Crystal  Symmetry  Case  experimental value  Functional  Remark  net magnetization [Bohr magnetons per atom]
MnNi2Si  -  thin film exposing the (110) face, approximately 8 Å thick  -  r2SCAN+rVV10  -  1.16
Ta3VSe8  C2/m  two-dimensional crystal, 1 layer thick  -  r²SCAN  -  0.11
kalininite (zinc thiochromite)  -  -  saturation moment per atom = 0.8571 μB (single crystal, in a saturating field, 1.5 K, pulsed-field magnetisation)  GGA-PBEsol  -  0.86
CaCoSi2O6  C2/c  -  -  r²SCAN  -  0.30
MnAu2  I4/mmm  (001) surface, 12.9 Å film  -  GGA-PBEsol  -  1.38
NiAs-type chromium antimonide(10-10) surface  -  13.9 Å thick film  -  LDA  doubtful: a reported test of magnetic order or of stability may not show what is said of it  1.42
RhCo(11-20) surface  P-6m2  9.2 Å thick film  -  GGA-PBE  -  1.33
fcc cobalt  -  -  saturation moment per atom = 1.7 μB (close-packed cubic)  WC  -  1.63
NiFe  R-3m  (11-20) surface, 3.7 Å film  -  GGA-PBE  -  1.78
CoMnP2  -  thin film exposing the (010) face, ca. 10 Å thick, in the ordered crystal's own setting, outermost P sites occupied by As  -  GGA-PBEsol  -  0.27
MnFeTe2(11-20) surface  P-3m1  8.3 Å thick film  -  GGA-PBE  -  1.72
iron ditelluride  -  thin film exposing the (010) face, thickness ≈ 9 Å, Se substituted for the outermost Te  -  GGA-PBE  -  0.26
TiMn2Sn  Ama2  -  -  GGA-PBEsol  -  0.66
tetragonal molybdenum dioxide(100) surface  -  7.0 Å thick film  -  optB88-vdW  doubtful: the run may have ended in a false, metastable or unconverged electronic or spin state  0.28
copper  -  thin film exposing the (110) face, thickness ≈ 10 Å, Ni substituted for the outermost Cu  -  GGA-PBE  -  0.09
nickel  -  thin film exposing the (111) face, thickness ≈ 14 Å, Fe substituted for the outermost Ni  -  GGA-PBEsol  -  1.11
NiAg(110) surface  Pm-3m  12.7 Å thick film  -  GGA-PBEsol  -  0.17
PdCrSb2(10-10) surface  P-3m1  14.1 Å thick film  -  GGA-PBEsol  -  0.76
TaNb2Co3Ge2Si  Amm2  -  -  revPBE  -  0.15
LiCoF4  P21/c  (010) surface, 9.6 Å film  -  WC  not the ground state  0.67
L12 FePd3(111) surface  -  6.6 Å thick film  -  GGA-PBEsol  -  1.04
Fe2SeTe(11-20) surface  P-6m2  8.0 Å thick film  -  GGA-PBE  -  1.75
Ru9Hg3B2C  P-3m1  -  -  AM05  -  0.05
Pt2Pd3  -  thin film exposing the (100) face, around 8 Å thick, {211} surface in the parent cubic setting, substitutional Ru on the outermost Pd sites  -  WC  -  0.36